{"compound": "Mg4SSe2Te", "space_group": "I-42m", "method": "AM05", "bulk modulus [GPa]": 45}
{"compound": "InAs", "space_group": "P-6m2", "observed": "InAs (zinc blende, F-43m): band gap 0.42 eV", "method": "HISS+SOC", "theoretical band gap [eV]": 0.00}
{"compound": "Al5Ir2Nb", "space_group": "I4/mmm", "method": "DFT (PBEsol)", "elastic constant C33 [GPa]": 252.4, "elastic constant C44 [GPa]": 103.4, "Poisson's ratio (Hill average)": 0.240, "longitudinal speed of sound in a polycrystal [km/s]": 5.957, "transverse speed of sound in a polycrystal [km/s]": 3.484, "elastic Debye temperature [K]": 468.4}
{"compound": "Nb2SeS", "space_group": "Cm", "method": "r2SCAN meta-GGA", "volume [Å³/atom]": 16.8}